Computed values

We ran DFT-r2SCAN on In3GaN4 [Pm] and found that its V/N is 14.5 Å^3/atom.
We ran LAK on Ga2NP [No. 156] (P = 10 GPa) and found that its density of states within about 0.2 eV of the Fermi energy is 0.042 states/eV per atom.
We ran DFT (LDA) on HgCd4S3Se2 [R3m] and found that its computed band-gap energy is 0.00 eV.
When Ni2GeSi [No. 25] is calculated with PET-OMat-S (machine-learned potential), the V/N is 12.4 Å^3/atom.
We ran DFT-PBEsol on a sheet of BiTeCl (+1.6% uniaxial strain along a shortest lattice vector) and found that its softest optical mode frequency at q = 0 (negative if unstable) is 93.99 1/cm.
When In3Ga2P2As3 [No. 160] ((0001) in-plane biaxial strain of +0.5%) is calculated with DFT-PBEsol, the energy relative to the unstrained structure is 0.538 meV atom⁻¹ and the average in-plane normal stress (+ tensile, − compressive) is 0.668 GPa.
When cesium tin fluoride (Cs2SnF6) [No. 164] is calculated with SevenNet-0 (machine-learned potential), the heat of formation is -2.75 eV atom⁻¹.
When LaYAl2O6 [P-3m1] is calculated with SevenNet-0 (machine-learned potential), the shear modulus (VRH average) is 50.58 GPa, the E_Hill is 137.1 GPa, the elastic constant C11 is 180.6 GPa, the elastic constant C12 is 130.5 GPa, the elastic constant C13 is 141.5 GPa and the elastic constant C33 is 256.7 GPa.
When WMo intermetallic [No. 146] (+1% uniaxial deformation along [1-100]) is calculated with EAM (force field), the V/N is 16.6 Å^3/atom.
When PdAuAgBi intermetallic [No. 166] (P = 20 GPa) is calculated with DFT-PBE, the volume change is -12.98 %.
When PbWS2Te2 [P3m1] is calculated with DFT-PBE (remark: doubtful: it includes the strain energy of another functional's geometry), the heat of formation is -0.17 eV atom⁻¹.
When VSnSe4 [P-3m1] is calculated with SevenNet-0 (machine-learned potential) (remark: doubtful: it includes the strain energy of another functional's geometry), the heat of formation is -0.44 eV atom⁻¹.
When hcp Fe [P63/mmc] (+3% uniaxial strain along [11-20]) is calculated with PET-OMAD-S (machine-learned potential), the energy relative to the unstrained structure is 11.49 meV atom⁻¹ and the uniaxial stress σ (positive in tension) is 11.94 GPa.
When tantalum tungsten telluride (TaWTe4) [No. 187] is calculated with rVV10, the bulk modulus K is 39 GPa.
When Ge7Si [No. 38] (+6.75% shear deformation between [001] and [100]) is calculated with Tersoff (force field), the softest optical mode frequency at q = 0 (negative if unstable) is 104.7 1/cm.
We ran PET-MAD-S 1.6 (machine-learned potential) on BaSrF2Cl2 [R-3m] and found that its heat of formation is -3.35 eV atom⁻¹.
We ran DFT-PBEsol on hafnium zirconium titanium oxide (HfZr2TiO8) [No. 6] and found that its hole conductivity effective mass (directional harmonic mean) is 2.801 mₑ.
We ran rev-vdW-DF2 on Sn2AsF [No. 31] (P = 1.5 GPa) and found that its unit-cell edge length a is 3.970 Å, its lattice parameter b is 9.780 Å, its c-axis lattice parameter is 4.973 Å, its density is 5.699 g/cm^3, its average nearest-neighbour interatomic distance is 2.510 Å and its shortest bond length from As to its first coordination sphere is 2.662 Å.
When gallium aluminum nitride (Ga2AlN3) [No. 8] ((001) in-plane biaxial strain of -0.75%) is calculated with DFT-PBEsol, the largest Ga–ligand distance in the first coordination shell is 1.959 Å and the lattice strain perpendicular to the (001) planes is 0.566 %.
When InI (Cmcm) is measured, the volume is 37.35 Å³/atom (diffraction). We ran DFT-PBE on InI [P63/mmc] and found that its V/N is 53.9 Å^3/atom.
We ran WC on Pb2AsNbO6 [Pmm2] and found that its computed band-gap energy is 0.00 eV.
When SnC6 [P6/mmm] is calculated with optB88-vdW, the density of states within about 0.2 eV of the Fermi energy is 0.256 states/eV per atom.
We ran DFT (LDA) on rhombohedral Sb [R-3m] and found that its maximum zone-centre vibrational frequency of the computational cell is 142.3 1/cm.
When RuNiGe2 [P21] (at 8 GPa) is calculated with DFT-PBE, the DOS at the Fermi level is 0.148 states/eV per atom.
We ran SevenNet-l3i5 (machine-learned potential) on Sc2InGaO6 [R3] and found that its shear modulus (VRH average) is 69.26 GPa, its E_Hill is 182.7 GPa, its elastic constant C11 is 286.6 GPa, its elastic constant C12 is 142.1 GPa, its elastic constant C13 is 109.8 GPa and its elastic constant C33 is 233.9 GPa.
We ran PBE+D3(BJ) on Ca4GeBr4 [No. 215] and found that its computed direct band gap is 0.429 eV.
We ran DFT (LDA) on SiAl2 [No. 139] (remark: doubtful) and found that its average Fermi velocity is 12.31 10⁵ m/s.
Experimentally, NbO2 (tetragonal, I41/a) has a Poisson's ratio of 0.318 (298 K, Hill average from single-crystal constants, ultrasonic pulse). We ran SevenNet-0 (machine-learned potential) on rutile NbO2 [No. 136] and found that its elastic constant C44 is 59.50 GPa and its Poisson's ratio from the Hill-averaged bulk and shear moduli is 0.360.
We ran DFT-PBE on Si3N2P2 [No. 6] and found that its average first-shell bond length around the Si site is 1.963 Å.
We ran DFT-r2SCAN on a 2D form of H2FeO2 (-1% in-plane biaxial strain) and found that its electron affinity χ is 1.07 eV.
When Sr2CuSbO6 [No. 225] is calculated with DFT-PBE, the magnetic moment per atom is 0.00 μB per atom.
We ran DFT-r2SCAN on TiSi2GeO8 [No. 2] (P = 12 GPa) (remark: doubtful) and found that its conduction-band effective mass is 2.29 mₑ.